C3H6N8O6 (P-1): theory against experiment

Volume
- experiment: 10.13 Å³/atom (298 K, diffraction)
- calculated, rVV10: 9.837 Å³/atom
- calculated, HSE06+D3(BJ): 10.14 Å³/atom
- calculated, r2SCAN+D3(BJ): 9.774 Å³/atom